Simulation summary

compound, space group, system, functional, remark, result, lab value
SnSi3C4, P3m1, "(11-20) surface, 4.8 Å film", DFT (PBEsol), -, ⟨dNN⟩ 1.858 angstrom; distance between the top and bottom atomic planes of the slab 3.593 angstrom; minimum nearest-neighbour distance 1.771 angstrom, -
SnSi5C6, P3m1, "neutral silicon self-interstitial (Si_i), 48-atom host supercell", DFT (PBEsol), "doubtful: the moment doesn't fit the electron count, so bands are partly filled on this k-mesh", total magnetization of the cell 0.625 μ_B; largest local spin magnetic moment μ_spin 0.145 μ_B, -
Cd5In3, P3m1, -, DFT (PBEsol), -, unit-cell parameter a 3.151 angstrom; c lattice constant 21.11 angstrom, -
NaCl-type gallium(III) nitride, -, -, DFT (PBEsol), -, atomic volume 9.4 Å³/atom, GaN (P63mc): volume = 11.52 Å³/atom (diffraction)
RuFe2(100) slab, Fmmm, 4.3 Å slab, DFT (PBE), -, DOS within ~0.2 eV of EF 1.676 states/eV per atom; electron spin polarization in an energy window around EF -14.65 %; largest local spin magnetic moment μ_spin 2.880 μ_B, -
CsRbSnBr6, F-43m, -, DFT (PBE), -, atomic volume 38.2 Å³/atom, -
rutile germania, -, "chlorine-for-oxygen substitution (ClO), site fraction 1/16", DFT (PBEsol), -, ΔE_sub 4.95 eV, -
HfZr2Ti3N6, P3m1, "O substituting for N (site 2 of 6), 4.17% O", DFT (PBE), -, unit-cell parameter a 3.134 angstrom; c lattice constant 15.28 angstrom; mean dopant–neighbour distance over the 6 closest atoms 2.292 angstrom; relative change in volume per atom 0.081 %, -